Simulation summary

* GdScAu₂ intermetallic (Fm3̄m): DFT-r2SCAN bulk modulus 99 GPa
* ScTiNi₂Sn intermetallic (P4/mbm): DFT-r2SCAN bulk modulus 127 GPa
* ScBC (P6₃/mmc): DFT-PBE bulk modulus 223 GPa
* La2Ir3Si2 (Cmcm): DFT-PBE bulk modulus 138 GPa
* barium manganese ruthenium oxide (Ba₂MnRuO₆) (I4/mmm): r2SCAN+U bulk modulus 145 GPa
* CsCo2As2 (I4/mmm): DFT-r2SCAN bulk modulus 53 GPa
* Y₂RuPtGa₂ intermetallic (Pmn2₁): DFT-PBE bulk modulus 111 GPa
* ytterbium gold arsenide (YbAuAs) (P6̄2m): DFT-r2SCAN bulk modulus 84 GPa
* lanthanum metaborate (R3), treated as non-magnetic: DFT-PBE bulk modulus 155 GPa
* titanium vanadium oxide (Ti₄VO₅) (C2/m), treated as non-magnetic: DFT-r2SCAN bulk modulus 210 GPa
* YRh2 (Fd-3m): DFT-PBE bulk modulus 154 GPa
* europium iridium boride (EuIr₃B₂) (P6/mmm): DFT-r2SCAN bulk modulus 245 GPa
* KNi4Be2As2 (I4/mmm): DFT-r2SCAN bulk modulus 68 GPa
* scandium magnesium germanide (ScMgGe) (P4/nmm): DFT-r2SCAN bulk modulus 75 GPa
* holmium tantalum tungsten carbide (HoTa₃WC₅) (P6₃mc): DFT-PBE bulk modulus 282 GPa
* UCo₂Sn intermetallic (Fm3̄m): DFT-r2SCAN bulk modulus 134 GPa
* europium indium oxide (EuIn₂O₄) (Fd3̄m): r2SCAN+rVV10 bulk modulus 137 GPa
* TlRh2SbO6 (R-3): r2SCAN+rVV10 bulk modulus 71 GPa
* CrBe₃ intermetallic (P6₃/mmc): DFT-r2SCAN bulk modulus 125 GPa
* Tl2NiMnO6 (P21/c): r2SCAN+U bulk modulus 179 GPa
* α-cadmium metaphosphate: r2SCAN+rVV10 bulk modulus 66 GPa
* C14 W₂Ni₃Si: DFT-r2SCAN bulk modulus 288 GPa
* RhIrSb2 (P21/m), no spin: DFT-r2SCAN bulk modulus 153 GPa
* andreyivanovite (CrFeP) (Pnma), treated as non-magnetic: DFT-r2SCAN bulk modulus 276 GPa
* zinc indium bromide (ZnIn₂Br₄) (P2₁): r2SCAN+rVV10 bulk modulus 15 GPa
* BaB₂O₃F₂ (P2₁): DFT-r2SCAN bulk modulus 93 GPa
* europium iridium zinc antimonide (EuIrZn₂Sb) (I4mm): DFT-r2SCAN bulk modulus 77 GPa
* CeScN2 (R-3m): DFT-r2SCAN bulk modulus 163 GPa
* Zr₅Sb₃P (P6₃/mcm): DFT-r2SCAN bulk modulus 119 GPa
* magnesium silicon nitride (R3̄m): DFT-r2SCAN bulk modulus 245 GPa [experiment: MgSiN2 (Pna21): bulk modulus 184 GPa (powder)]
* bismuth osmium sulfide (BiOsS) (P2₁/c): r2SCAN+rVV10 bulk modulus 147 GPa
* YbGa₂ intermetallic (P6₃/mmc): DFT-r2SCAN bulk modulus 65 GPa